DFT results

SOGGA predicts that Pb2SnZnTe4 [P4/mmm, no. 123] has a density of states within about 0.2 eV of the Fermi energy of 0.227 states/eV per atom.

GAM predicts that Heusler NbCo2Al has a density of states within about 0.2 eV of the Fermi energy of 0.256 states/eV per atom, an average band velocity magnitude at EF of 3.556 10⁵ m/s, a spin polarization around the Fermi energy of 92.27 % and a max. atomic spin moment ms of 1.155 μ_B. Experimentally, it has an ordered moment of 0.67 μB (for Co).

BEEF-vdW predicts that RhSn [C2/m, no. 12] has a density of states within about 0.2 eV of the Fermi energy of 0.309 states/eV per atom, an average band velocity magnitude at EF of 4.096 10⁵ m/s and a total-energy difference E − E_P213 of 51.29 meV/atom.

DFT-LDA gives Hf2VS6 [R-3, no. 148] a density of states within about 0.2 eV of the Fermi energy of 0.498 states/eV per atom, a spin polarization around the Fermi energy of 93.47 % and a max. atomic spin moment ms of 0.951 μ_B.

v2-sregTM gives ordered Zr0.5Ti0.5Te2 [P2/m, no. 10] (remark: doubtful) a density of states within about 0.2 eV of the Fermi energy of 0.333 states/eV per atom.

WC predicts that Co2Mg3 [P-3m1, no. 164] (lattice parameters set to Co2In3 values) has a density of states within about 0.2 eV of the Fermi energy of 1.277 states/eV per atom, a spin polarization around the Fermi energy of -61.76 % and a max. atomic spin moment ms of 1.149 μ_B.

DFT (PBEsol) gives LaAu2Zn2 [I4/mmm, no. 139] a density of states within about 0.2 eV of the Fermi energy of 0.564 states/eV per atom.

DFT (PBEsol) gives TiCo5 [F-43m, no. 216] ((001) biaxial strain, ε = +0.75%) a density of states within about 0.2 eV of the Fermi energy of 1.251 states/eV per atom, a spin polarization around the Fermi energy of -67.01 %, a max. atomic spin moment ms of 1.662 μ_B, a magnetocrystalline anisotropy energy E_MCA (positive favors an easy axis) of -0.015 meV/atom, a magnetocrystalline anisotropy energy density (positive for an easy axis) of -0.217 MJ/m³ and an orbital moment of the most magnetic element of 0.065 μ_B.

revTPSS predicts that ZrAuGa [P63/mmc, no. 194] has a density of states within about 0.2 eV of the Fermi energy of 0.767 states/eV per atom.

DFT-LDA gives Nb4Ir3Rh [Pmmm] a density of states within about 0.2 eV of the Fermi energy of 0.825 states/eV per atom.

hybrid DFT (HSE06) predicts that CrMnAs2 [Pmn21, no. 31] (remark: doubtful: it relaxed to a cell whose proportions differ from the given one's by over 8%) has a density of states within about 0.2 eV of the Fermi energy of 0.245 states/eV per atom, a spin polarization around the Fermi energy of 88.98 % and a max. atomic spin moment ms of 4.157 μ_B.

optB88-vdW predicts that Ta4TiAl3 [Fmmm, no. 69] has a density of states within about 0.2 eV of the Fermi energy of 0.887 states/eV per atom.

WC gives TiIr2B4 [Immm, no. 71] a density of states within about 0.2 eV of the Fermi energy of 0.316 states/eV per atom.

DFT (PBEsol) gives NiPd2Sn4 [Cm, no. 8] ((010) biaxial strain, ε = -4.5%) a density of states within about 0.2 eV of the Fermi energy of 0.386 states/eV per atom, an energy difference ΔE with respect to the unstrained lattice of 42.67 meV/atom and an average in-plane stress (tensile positive) of -8.683 GPa.

hybrid DFT (HSE06) predicts that NbNi7 [P-6m2, no. 187] has a density of states within about 0.2 eV of the Fermi energy of 0.436 states/eV per atom, a Voigt–Reuss–Hill shear modulus of 80.66 GPa, a polycrystalline Young's modulus (Hill) of 215.5 GPa, an elastic tensor component C11 of 342.1 GPa, an elastic tensor component C12 of 169.8 GPa and an elastic tensor component C13 of 138.0 GPa.

MS-B86bl gives ordered In0.5Al0.5P0.75Sb0.25 [R3m, no. 160] ((11-20) biaxial strain, ε = -3%) a density of states within about 0.2 eV of the Fermi energy of 0.060 states/eV per atom.

rev-vdW-DF2 predicts that H2Hg2O3 [P-3m1, no. 164] (lattice parameters set to H2Cd2O3 values) has a density of states within about 0.2 eV of the Fermi energy of 0.267 states/eV per atom, an elastic tensor component C11 of 103.3 GPa, an elastic tensor component C12 of 79.43 GPa, an elastic tensor component C13 of 64.20 GPa, an elastic tensor component C33 of 115.6 GPa and an elastic tensor component C44 of -1.25 GPa.

hybrid DFT (HSE06) gives Ca2MgAu4Ga3 [P-4m2] a density of states within about 0.2 eV of the Fermi energy of 0.369 states/eV per atom.

vdW-DF2 predicts that Hf3Nb3Pt2 [Pmm2, no. 25] (under uniaxial strain of -4.5% in the [010] direction) has a density of states within about 0.2 eV of the Fermi energy of 0.736 states/eV per atom, an energy difference ΔE with respect to the unstrained lattice of 34.48 meV/atom and a longitudinal stress in uniaxial tension (+) or compression (−) of -12.79 GPa.

hybrid DFT (HSE06) predicts that SrWNiAs2 [I-4m2, no. 119] has a density of states within about 0.2 eV of the Fermi energy of 0.564 states/eV per atom.

DFT (PBEsol) gives Y2Os2CGe2 [C2/m, no. 12] a density of states within about 0.2 eV of the Fermi energy of 0.369 states/eV per atom.

r2SCAN+D3(BJ) predicts that Al2Cu [P-3m1, no. 164] has a density of states within about 0.2 eV of the Fermi energy of 0.295 states/eV per atom.

OFR2 predicts that W4Ru3Co [I4/mmm, no. 139] has a density of states within about 0.2 eV of the Fermi energy of 0.924 states/eV per atom.

DFT (r2SCAN) gives Co2AuSn [P4/mmm, no. 123] (remark: doubtful: it relaxed to a cell whose proportions differ from the given one's by over 8%) a density of states within about 0.2 eV of the Fermi energy of 0.610 states/eV per atom, an average band velocity magnitude at EF of 4.342 10⁵ m/s, a spin polarization around the Fermi energy of -46.87 % and a max. atomic spin moment ms of 1.692 μ_B.